1. hcp Ag in P63/mmc, (10-10) surface, 14.9 Å film: DFT-LDA (remark: doubtful: it includes the strain energy of another functional's geometry) surface energy 1.16 J/m²; vs measured: Ag (Fm-3m): mean surface energy = 1.14 J/m²
2. zinc-blende aluminium arsenide(110) in F-43m, 10.1 Å thick film: DFT (PBEsol) ionization energy 5.40 eV; vs measured: AlAs (F-43m): ionisation energy = 6 eV
3. InGaS3 in R32, (10-10) surface, 3.7 Å film: HSE06@PBE computed smallest direct gap 2.966 eV; vs measured: bulk InGaS3 (P61): band gap = 2.73 eV (imaging spectroscopic ellipsometry)
4. rhombohedral indium gallium zinc oxide in R3m: PET-MAD-S 1.6 (machine-learned potential) volume 11.6 Å³ per atom
5. Mn3BiO8 in R-3m, C substituting for O (next to 3 Mn), 1 in 16: DFT (PBE) (remark: doubtful: the moment doesn't fit the electron count, so bands are partly filled on this k-mesh) computed gap between filled and empty levels 0.000 eV
6. Al4C2Si in R-3m, (11-20) surface, 7.1 Å film: PET-OMAD-S (machine-learned potential) surface energy 1.34 J/m²
7. rutile-type zirconium oxide(001), 6.5 Å thick film: DFT (PBE) electron affinity 2.34 eV; vs measured: ZrO2 (phase not stated): electron affinity = 2.4 eV
8. tetragonal Ga₅CoTi in P4/mmm, Ti-site W (W_{Ti}), 1 out of 4: DFT (PBE) lattice constant a 4.106 Å, lattice constant c 6.448 Å, mean distance from the doped site to its 14 nearest neighbours 2.890 Å, change in volume per atom -0.158 %
9. BiSbSeTe2 in C2/m, sheet, 1 layer: HSE06@PBE computed band gap 1.17 eV
10. trigonal ordered Hf₀.₂₅Zr₀.₂₅Ti₀.₅Se₂ in P3m1, Se-site P (P_{Se}) (site 5 of 8), doped with 12.5% phosphorus: r2SCAN+D3(BJ) density of states within about 0.4 eV of the Fermi level 0.242 states/eV per atom
11. monoclinic Al₅Zn₂ in C2/m: PBE+D3 density of states within about 0.4 eV of the Fermi level 0.355 states/eV per atom
12. monoclinic Al₃Sc₂YN₆ in P2/m: DFT (PBE) volume 11.1 Å³ per atom
13. monoclinic Pd₃Sb₂Se₂ in C2/m: PET-OMAD-S (machine-learned potential) elastic Debye temperature 168.5 K
14. monoclinic ordered PbBiFeZr₀.₅Ti₀.₅O₆ in C2: mBJ (remark: not the ground state; doubtful) hole mass (harmonic mean over directions) 0.657 m_e
15. rhombohedral FeMgO₂(11-20) in R-3m, 8.9 Å thick film: DFT (PBEsol) magnetic moment 1.00 μB per atom
16. monoclinic TeSeO₆ in C2, nanosheet, 1-layer: HSE06@PBE ionization energy 10.51 eV